Q: What does DFT (PBEsol) give for ordered YTa₀.₅Nb₀.₅O₄ in C2 (+2.4% uniaxial strain along [100])?
A: The calculated Eg is 3.69 eV.

Task: estimate the HSE06@PBE result for TaCl₂Br₂ in Cm (at 3 GPa).
Answer: calculated Eg 1.70 eV

Q: What does DFT (PBE) give for VSi in Pnma?
A: The calculated Eg is 0.00 eV.

Q: What does GW (G0W0@PBE) give for ordered AlP₀.₅Sb₀.₅ in P3m1 (-3% uniaxial strain along [11-20], other dimensions held)?
A: The calculated Eg is 0.95 eV.

Task: estimate the HSE06@PBE result for a sheet of Sb2Te3 (+2% uniaxial strain in its plane, at right angles to a shortest lattice vector).
Answer: calculated Eg 1.13 eV

Q: What does DFT (PBEsol) give for H₄Pb₂CuO₄Cl₂ in P4mm (-1% biaxial strain in the (001) plane) (remark: doubtful)?
A: The calculated Eg is 0.21 eV.

Q: What does HSE03 give for KBiHfTiO₆ in F-43m?
A: The calculated Eg is 2.25 eV.

Task: estimate the r2SCAN meta-GGA result for orthorhombic perovskite rubidium niobate.
Answer: calculated Eg 2.59 eV

Task: estimate the DFT (PBE) result for VO2 in Pnma.
Answer: calculated Eg 0.00 eV
Measurements on VO2 (phase not stated) find an optical gap of 0.6 eV (threshold of d-d transitions, semiconducting phase, optical absorption).

Task: estimate the r2SCAN meta-GGA result for Cs₂PtCl₃F₃ in Fmm2.
Answer: calculated Eg 2.36 eV

Q: What does HSE06 hybrid DFT give for an atomically thin sheet of molybdenum ditelluride?
A: The calculated Eg is 0.00 eV.

Task: estimate the PBEsol+D3(BJ) result for Sb in Im-3m.
Answer: calculated Eg 0.00 eV
Experimentally, Sb (amorphous) has a band gap of 0.1 eV.

Task: estimate the HSE06 hybrid DFT result for ScInAl₂O₆ in R3 (-2% biaxial strain in the (11-20) plane).
Answer: calculated Eg 5.21 eV

Task: estimate the HSE06 hybrid DFT result for ordered Ge₀.₅Si₀.₅O₂ in Cmmm.
Answer: calculated Eg 5.10 eV

Task: estimate the DFT-LDA result for NaAuCl2 in Amm2 (at 1 GPa).
Answer: calculated Eg 0.00 eV

Q: What does LDA (VWN) give for chromium(II) bromide in C2/m (remark: not the ground state; doubtful: the gap is so narrow that the bands may be crossed or inverted)?
A: The calculated Eg is 0.05 eV.

Task: estimate the DFT (PBEsol) result for ordered SnGeS₁.₅Se₁.₅ in C2/m (on the lattice of Pb2Ge2S3Se3).
Answer: calculated Eg 0.00 eV

Q: What does HSE06@PBE give for ordered SnS₁.₇₅Se₀.₂₅ in R3m?
A: The calculated Eg is 1.68 eV.

Q: What does HSE06 hybrid DFT give for rutile tin dioxide in P4₂/mnm (+1.6% uniaxial strain along [001])?
A: The calculated Eg is 2.72 eV.
In experiments on unstrained SnO2 (tetragonal, P42/mnm), the band gap is 3.54 eV (300 K).

Task: estimate the DFT (PBEsol) result for CsKMgSe₂ in P-4m2 (at 3 GPa).
Answer: calculated Eg 1.84 eV

Q: What does DFT (PBEsol) give for Na₃AlCSe in Ima2 (-1% biaxial strain in the (001) plane)?
A: The calculated Eg is 0.54 eV.

Task: estimate the r2SCAN meta-GGA result for LiAgNiTe₂ in C2/m.
Answer: calculated Eg 0.00 eV

Task: estimate the PBE0@PBE result for LiNO3 in R3m.
Answer: calculated Eg 5.40 eV

Task: estimate the optB88-vdW result for sulvanite-type Cu3TaSe4 in P-43m.
Answer: calculated Eg 1.58 eV
When it is measured, the band gap is 2.43 eV (powder, optical absorption).